First-principles data

- SmK3As2S8 in C2/c, no. 15: DFT-PBE (remark: 4f levels left out) calculated direct gap Eg^dir 1.86 eV [observed: band gap = 2.2 eV (UV/vis/NIR spectroscopy)]
- γ-AlTi in P4/mmm, no. 123: r2SCAN+D4 spin magnetic moment μS on the titanium atom 0.32 Bohr magnetons
- chalcopyrite CdGeAs2: BEEF-vdW single-crystal elastic constant C33 65.7 GPa, single-crystal elastic constant C44 34.9 GPa, single-crystal elastic constant C66 32.4 GPa [observed: C33 = 83.4 GPa (chalcopyrite, single crystal, 290 K, ultrasonic wave velocity), C44 = 43.2 GPa (single crystal), C66 = 40.8 GPa (tetragonal, single crystal, 298 K)]
- trirutile Ta2ZnO6: DFT-PBEsol high-frequency dielectric constant ε∞ 5.65
- CsCl-type TlI in Pm-3m, no. 221: r2SCAN+D4 a 4.245 Å [observed: a = 4.2 Å (cP2)]
- PbFeO4B in Pnma, no. 62: HSE06+D3 (remark: in its own antiferromagnetic order) net spin moment 0.00 μB per atom
- CeRu2Si2 in I4/mmm: OFR2 a 4.172 Å, lattice constant c 9.613 Å [observed: a = 4.185, c = 9.794 Å (diffraction)]
- Cs2CrO4 in Pnma: r2SCAN+D3 formation energy per atom -2.19 eV atom⁻¹ [observed: formation enthalpy = -341.57 kcal/mol (298 K)]
- D022 TaAl3 in I4/mmm: PBE+D3 V/N 15.4 Å3/atom [observed: volume = 15.75 Å³/atom (293 K, diffraction)]
- CdI2-type TiTe2: r2SCAN+rVV10 V/N 27.3 Å3/atom [observed: volume = 26.76 Å³/atom (diffraction)]
- CsSCN in Pnma: DFT (LDA) incompressibility 19 GPa [observed: bulk modulus = 13.2 GPa (adiabatic)]
- Tl2TeI6 in P2_1/c, no. 14: LAK formation energy per atom -0.46 eV atom⁻¹
- GdPdBi in F-43m: DFT-r2SCAN formation energy per atom -1.02 eV atom⁻¹
- defect chalcopyrite In2ZnTe4, at the r2SCAN+rVV10 geometry: DD-r2SCANH with spin-orbit coupling calculated E_gap 1.64 eV [observed: band gap = 1.4 eV (indirect, photoconductivity)]
- B2 CoTi: vdW-DF3-opt2 spin magnetic moment μS on the titanium atom 0.00 Bohr magnetons, spin magnetic moment μS on the cobalt atom 0.80 Bohr magnetons
- orthorhombic CaCl2 in Pnnm: revPBE+D3 a 6.118 Å, cell length b 6.454 Å, lattice constant c 4.144 Å [observed: a = 6.261, b = 6.429, c = 4.167 Å (298 K, X-ray powder diffraction, on the paper's own axes)]
- Sn2Ga2S5 in Pna2_1, no. 33: BEEF-vdW calculated E_gap 1.91 eV [observed: Sn2Ga2S5 (orthorhombic): band gap = 2.02 eV]
- MnNaF3 in Pnma, no. 62: r2SCANh single-crystal elastic constant C33 98.6 GPa, single-crystal elastic constant C44 22.0 GPa, single-crystal elastic constant C66 28.6 GPa
- layered perovskite Ti2La2O7 in P2_1, no. 4: HSE06+D3 formation energy per atom -3.55 eV atom⁻¹
- rock-salt ScN in Fm-3m: RPBE a 4.545 Å [observed: a = 4.496 Å (NaCl type, 298 K)]
- GaDy4SbS9 in Aea2, no. 41: BEEF-vdW a 13.605 Å, cell length b 13.966 Å, lattice constant c 14.190 Å [observed: a = 13.476, b = 13.81, c = 14.011 Å (293 K, diffraction, on the paper's own axes)]
- alpha-MoMnO4: BEEF-vdW, with its ensemble's spread formation energy per atom -1.94 eV atom⁻¹ [observed: formation enthalpy = -290.7 kcal/mol (298 K)]
- CuCdSe2O6 in P2_1/c, no. 14: rev-vdW-DF2 (remark: in its own antiferromagnetic order) net spin moment 0.00 μB per atom
- Li2In2GeS6 in Cc: revPBE V/N 24.8 Å3/atom [observed: volume = 22.29 Å³/atom (296 K, diffraction)]